thortveitite-type dicalcium diarsenate by HSE => calculated Eg (direct) 5.71 eV
hexagonal VRbBr3 [P63/mmc] by HSE => calculated Eg (direct) 4.11 eV
trigonal Mn2CaAs2 [P-3m1] by r²SCAN => calculated Eg (direct) 1.24 eV
chalcopyrite CdSnAs2 [I-42d] by HSE => calculated Eg (direct) 0.21 eV; vs expt.: band gap = 0.26 eV (chalcopyrite, 0 K)
Li3PaSe4 [P2/c] by HSE => calculated Eg (direct) 2.30 eV
ZnMnTi2O6 [R3] by HSE => calculated Eg (direct) 3.58 eV, D_calc 4.90 g/cm³, energy above the convex hull of competing phases 16 meV per atom
orthorhombic UBaSi2O8 [Cmcm] by HSE => calculated Eg (direct) 4.67 eV
rhombohedral Mn3GeO6 [R3] by HSE => calculated Eg (direct) 2.47 eV
MnGa2S4 [I-4] by HSE => calculated Eg (direct) 3.52 eV, calculated fundamental gap including spin–orbit effects 3.52 eV; vs expt.: band gap = 3.47 eV (single crystal, in the basal plane, spectroscopic ellipsometry)
monoclinic ZnC5PO3NH6Cl2 [P21/c] by r²SCAN+D4 => calculated Eg (direct) 3.44 eV
monoclinic PdZnLa2O6 [P21/c] by HSE => calculated Eg (direct) 2.95 eV
trigonal Bi2Sr2Te5 [P-3m1] by r²SCAN+rVV10 => calculated Eg (direct) 0.86 eV
Mg2ZnAs2 [P3m1] by HSE => calculated Eg (direct) 1.44 eV
ZnAlSbTe [P3m1] by HSE => calculated Eg (direct) 1.51 eV, calculated fundamental gap including spin–orbit effects 1.30 eV
hexagonal arsenic(V) fluoride [P63/mmc] by HSE => calculated Eg (direct) 7.55 eV
NaBaCoH6 [F-43m] by r²SCAN => calculated Eg (direct) 2.48 eV
BaSbO2I [Cmcm] by HSE => calculated Eg (direct) 3.65 eV
monoclinic MnLaSrSbO6 [Pc] by HSE => calculated Eg (direct) 3.53 eV, D_calc 6.28 g/cm³, energy above the convex hull of competing phases -15 meV per atom
KScO2 [R-3m] by HSE => calculated Eg (direct) 5.89 eV
Fe13Ti7O30 [P1] by HSE => calculated Eg (direct) 1.08 eV
rhombohedral Ta2Cr2O11 [R-3m] by HSE => calculated Eg (direct) 3.27 eV, D_calc 4.42 g/cm³, energy above the convex hull of competing phases 73 meV per atom
cubic ordered InAs0.75P0.25 [P-43m] by HSE => calculated Eg (direct) 0.66 eV
triclinic GaSiO3 [P1] by HSE => calculated Eg (direct) 5.97 eV, calculated fundamental gap including spin–orbit effects 5.19 eV
monoclinic C18H14O2N4 [C2/c] by HSE => calculated Eg (direct) 3.84 eV
double perovskite YBa2SbO6 by HSE => calculated Eg (direct) 5.73 eV
CuNbO3F [P-1] by HSE => calculated Eg (direct) 3.73 eV
Cs6Na2MnW6O24·12H2O [R-3m] by r²SCAN+U+rVV10 => calculated Eg (direct) 3.05 eV
ilmenite-type zinc metatitanate [R-3] by HSE => calculated Eg (direct) 4.79 eV; vs expt.: band gap = 3.1 eV
cubic OsSr2H6 [Fm-3m] by HSE => calculated Eg (direct) 3.73 eV
monoclinic sodium manganate(VII) [P21/c] by HSE => calculated Eg (direct) 3.12 eV
monoclinic ZrSrSi2O7 [P21/c] by HSE => calculated Eg (direct) 6.74 eV, calculated fundamental gap including spin–orbit effects 6.73 eV
Ag4TeSe2 [C2/m] by HSE => calculated Eg (direct) 0.49 eV